Computed values

- BaSrZr<sub>2</sub>O<sub>6</sub> (R3m): GGA-PBEsol average volume per atom 14 Å³/atom
- Cd2ZnS3 (C2): PET-OMat-S+D3(BJ) (machine-learned potential) average volume per atom 23 Å³/atom
- Ge2Ga2Te5 (R3m), +0.75% biaxial strain in the (0001) plane: rev-vdW-DF2 average volume per atom 28 Å³/atom
- AgInAsCl (P3m1), (0001)-plane biaxial strain: -2%: GGA-PBEsol average volume per atom 27 Å³/atom
- CdSiH<sub>3</sub>F<sub>3</sub> (Pmmm): GGA-PBE average volume per atom 15 Å³/atom
- Sr<sub>2</sub>HfTiO<sub>6</sub> (P4/mmm), uniaxially strained by -0.5% along [100]: PET-OMat-S (machine-learned potential) average volume per atom 13 Å³/atom
- MnB<sub>4</sub> (Immm), ferromagnetic: DFT-LDA average volume per atom 7 Å³/atom; vs observed: MnB4 (C2/m): volume 7.33 Å³/atom (diffraction)
- Sr<sub>2</sub>ZrGeO<sub>6</sub> (Amm2): r2SCAN+rVV10 average volume per atom 13 Å³/atom
- W<sub>3</sub>MoS<sub>7</sub>Se (P3m1), uniaxially strained by -1.5% along [1-100]: GFN1-xTB (tight binding) average volume per atom 17 Å³/atom
- rock-salt BaTe: PET-OMat-S (machine-learned potential) average volume per atom 45 Å³/atom; vs observed: volume 42.62 Å³/atom (diffraction)
- Cr<sub>3</sub>Si (Fm-3m), (110)-plane biaxial strain: +3%: GGA-PBE (remark: doubtful) average volume per atom 12 Å³/atom; vs observed: unstrained Cr3Si (Pm-3n): volume 11.81 Å³/atom (diffraction)
- Ta<sub>2</sub>Se (P4/nmm): PBE+D3(BJ) average volume per atom 18 Å³/atom; vs observed: volume 18.67 Å³/atom (diffraction)
- Cu<sub>2</sub>InAl<sub>3</sub> (Fmm2): MACE-MPA-0 (machine-learned potential) average volume per atom 16 Å³/atom
- Pb<sub>2</sub>FeTaO<sub>6</sub> (P4/mmm): GGA-PBE (remark: not the ground state) average volume per atom 13 Å³/atom
- Hf<sub>2</sub>ZrSiO<sub>8</sub> (Cm), at 2.5 gigapascals: PET-OMat-S (machine-learned potential) average volume per atom 12 Å³/atom
- Al<sub>4</sub>TeSe<sub>2</sub>S (P3m1): PBE+D3(BJ) average volume per atom 25 Å³/atom
- w-BN, (10-10)-plane biaxial strain: -1%: GGA-PBE average volume per atom 6 Å³/atom; vs observed: unstrained BN (F-43m): volume 5.91 Å³/atom (diffraction)
- α-Ga<sub>2</sub>O<sub>3</sub>: GGA-PBEsol average volume per atom 10 Å³/atom; vs observed: Ga2O3 (C2/m): volume 10.44 Å³/atom (273 K, diffraction)
- Ti<sub>2</sub>TaNi<sub>2</sub>PdGe<sub>3</sub> (Amm2), (001)-plane biaxial strain: +0.75%: vdW-DF average volume per atom 16 Å³/atom
- Fe<sub>2</sub>CoNi (Pmma), (010)-plane biaxial strain: +1%: MEAM (force field) average volume per atom 12 Å³/atom
- Ca<sub>3</sub>In<sub>2</sub>As<sub>4</sub> (Pnnm), (010)-plane biaxial strain: +3%: GGA-PBEsol average volume per atom 26 Å³/atom
- ZnSn<sub>3</sub>O<sub>4</sub> (P4mm), at 1.5 gigapascals: r2SCAN+rVV10 average volume per atom 16 Å³/atom
- In<sub>2</sub>GaS<sub>3</sub> (Immm): PET-OMat-S (machine-learned potential) average volume per atom 22 Å³/atom
- Fe<sub>2</sub>Co<sub>3</sub>Pt<sub>3</sub> (Fmmm): EAM (force field) average volume per atom 12 Å³/atom
- Pb5C4Ge (P3m1), at 3 GPa: GGA-PBEsol average volume per atom 20 Å³/atom
- wurtzite InAs: SCAN average volume per atom 28 Å³/atom; vs observed: InAs (F-43m): volume 27.79 Å³/atom (diffraction)
- LaSc2N3 (P-3m1): GGA-PBEsol average volume per atom 13 Å³/atom
- BiSi<sub>2</sub>NbO<sub>8</sub> (I-4m2), uniaxially strained by +0.75% along [001]: PET-OMat-S (machine-learned potential) average volume per atom 12 Å³/atom
- stishovite (SiO2) (P42/mnm), +1.2% uniaxial strain along [110]: DFT-LDA average volume per atom 8 Å³/atom; vs observed: unstrained SiO2 (P42/mnm): volume 7.75 Å³/atom (diffraction)
- Cs2Nb2I3Br3 (Amm2), +0.5% biaxial strain in the (001) plane: DFT-LDA average volume per atom 33 Å³/atom
- Pt4Pd2GeSi2 (Immm), +3% uniaxial strain along [010]: r²SCAN average volume per atom 16 Å³/atom
- L12 Pd<sub>3</sub>Fe: GGA-PBE average volume per atom 15 Å³/atom